First-principles data

- K<sub>3</sub>Li<sub>2</sub>RhF<sub>9</sub> (space group P-3m1): r²SCAN opposite-spin valence band edge below the VBM 0.33 eV, conduction band edge splitting ΔE<sub>c</sub> between spin channels 2.29 eV
- La<sub>2</sub>FeNiGe<sub>4</sub> (space group Amm2): r²SCAN minimum nickel–germanium bond distance d<sub>min</sub> 2.34 angstrom, minimum iron–germanium bond distance d<sub>min</sub> 2.39 angstrom, minimum lanthanum–germanium bond distance d<sub>min</sub> 3.19 angstrom
- Sr<sub>6</sub>IrPt (space group Amm2): r2SCAN+rVV10 resistivity × MFP, worst axis 49.1 ×10⁻¹⁶ Ω m²
- Na<sub>2</sub>Sb<sub>2</sub>(C<sub>2</sub>O<sub>4</sub>)F<sub>6</sub> (space group C2/c): r²SCAN bulk modulus B 28 GPa
- Rb<sub>2</sub>S<sub>3</sub> (rubidium trisulfide) (space group Cmc2<sub>1</sub>): r2SCAN+rVV10 shifted to the HSE06 gap calculated absorption onset relative to the band gap 0.21 eV, energy at which direct absorption first reaches 10 per micrometre 3.55 eV, direct optical absorption coefficient α at λ = 589 nm 0.00 per μm, maximum theoretical PV efficiency for a 0.5-micrometer-thick absorber (direct absorption only) 10.1 %
- LiCrHfSe4 (space group P2/m): r²SCAN mean atomic volume 22 Å3/atom
- SrCe<sub>2</sub>S<sub>4</sub> (space group I-42d): HSE calculated smallest direct band-gap energy E<sub>g</sub>,dir 3.13 eV
- Lu2Mo3O12 (space group P-421m): r²SCAN bulk modulus B 71 GPa
- BiCdSe<sub>2</sub>Br (space group C2/m): r2SCAN+rVV10 shifted to the HSE06 gap calculated absorption onset relative to the band gap 0.51 eV, energy at which direct absorption first reaches 10 per micrometre 2.76 eV, direct optical absorption coefficient α at λ = 589 nm 0.029 per μm, maximum theoretical PV efficiency for a 0.5-micrometer-thick absorber (direct absorption only) 10.6 %
- Sc<sub>6</sub>Ru<sub>5</sub>Rh (space group Immm): r²SCAN average atomic basin volume of scandium from Bader analysis 10.0 Å3, average atomic basin volume of ruthenium from Bader analysis 22.6 Å3, average atomic basin volume of rhodium from Bader analysis 22.6 Å3
- Mn<sub>3</sub>CoAs<sub>2</sub> (space group P-4m2): r²SCAN PDOS(E<sub>F</sub>) of manganese 3d orbitals per eV per atom of Mn 0.22, PDOS(E<sub>F</sub>) of cobalt 3d orbitals per eV per atom of Co 0.75, PDOS(E<sub>F</sub>) of arsenic 4s orbitals per eV per atom of As 0.008, PDOS(E<sub>F</sub>) of arsenic 4p orbitals per eV per atom of As 0.079
- Sr4BiPt4O11 (space group P-1): HSE calculated electronic band gap 0.8 eV
- VFe4Pt (space group F-43m): r²SCAN volume magnetization μ<sub>0M</sub> 1.24 T, spin polarisation at the Fermi level -52 %
- YRu<sub>6</sub>P<sub>4</sub> (space group P-6m2): r²SCAN (remark: metallic, and in good metals electrons carry most of the heat) Wiedemann–Franz estimate of κ<sub>e</sub> at T = 300 K 19 W m⁻¹ K⁻¹, Pugh's ratio B/G 2.18, longitudinal speed of sound 6.71 km/s, v<sub>t</sub> 3.58 km/s, mean sound velocity v<sub>m</sub> 4.00 km/s, Debye characteristic temperature 495 K, amorphous limit of the lattice thermal conductivity 1.3 W m⁻¹ K⁻¹
- Sr<sub>2</sub>Ni<sub>2</sub>Cu (space group Immm): r²SCAN mean Bader effective charge Q<sub>B</sub> of Sr 1.22 e, mean Bader effective charge Q<sub>B</sub> of Ni -0.88 e, mean Bader effective charge Q<sub>B</sub> of Cu -0.67 e
- C22H26Cd2N8O18 (space group P-1): r2SCAN+rVV10 45 component of the elastic stiffness tensor in Voigt notation 2.5 GPa, 46 component of the elastic stiffness tensor in Voigt notation -4.4 GPa, 56 component of the elastic stiffness tensor in Voigt notation -0.9 GPa
- CrVO<sub>4</sub> (chromium vanadate) (space group P2<sub>1</sub>): r2SCAN+U modulus of rigidity 92.0 GPa, Young's modulus 235 GPa, Poisson ratio 0.28, volumetric mass density 4.64 g/cc, bulk modulus 174 GPa, universal elastic anisotropy (A<sub>U</sub>) 1.4 [lab value: CrVO4 (orthorhombic CrVO4-type (phase III), Cmcm): bulk modulus = 63 GPa (300 K, high-pressure powder XRD)]
- ScF<sub>3</sub> (scandium fluoride) (space group R-3c): r²SCAN E<sub>f</sub> -4.3 eV/atom [lab value: ScF3 (Pm-3m): formation enthalpy = -389.4 kcal/mol, or -4.222 eV/atom (298 K)]
- LaIr5Si2 (space group Immm): r²SCAN 11 component of the elastic stiffness tensor in Voigt notation 309 GPa, 12 component of the elastic stiffness tensor in Voigt notation 172 GPa, 13 component of the elastic stiffness tensor in Voigt notation 162 GPa, 22 component of the elastic stiffness tensor in Voigt notation 423 GPa, 23 component of the elastic stiffness tensor in Voigt notation 173 GPa, 33 component of the elastic stiffness tensor in Voigt notation 337 GPa
- CrMnGaC (space group P-3m1): r²SCAN largest sphere-integrated spin magnetisation 2.37 Bohr magnetons
- RuZn15 (space group P-6m2): r²SCAN imaginary part of the dielectric constant due to interband transitions at 0.5 eV 136, imaginary part of the dielectric constant due to interband transitions at 0.75 eV 74, imaginary part of the dielectric constant due to interband transitions at 1 eV 43, imaginary part of the dielectric constant due to interband transitions at 1.25 eV 30, imaginary part of the dielectric constant due to interband transitions at 1.5 eV 25, imaginary part of the dielectric constant due to interband transitions at 2 eV 28
- C<sub>13</sub>H<sub>10</sub>N<sub>2</sub>O<sub>2</sub> (space group P-1): r2SCAN+rVV10 electron band mass 12.00 m₀
- Ca2YNbO6 (space group Pc): r2SCAN shifted to the HSE06 gap energy at which direct absorption first reaches 1 per micrometre 5.50 eV, calculated absorption onset relative to the band gap 0.10 eV, energy at which direct absorption first reaches 10 per micrometre 5.63 eV, direct optical absorption coefficient α at λ = 589 nm 0.00 per μm, maximum theoretical PV efficiency for a 0.5-micrometer-thick absorber (direct absorption only) 0.0 %
- Ca3La3Pd4 (space group Amm2): r²SCAN volume-normalised absorption cross-section of a small spherical particle in water over 400–700 nm 24 μm²/μm³, volume-normalised absorption cross-section of a small spherical particle in water over 700–1350 nm 6.0 μm²/μm³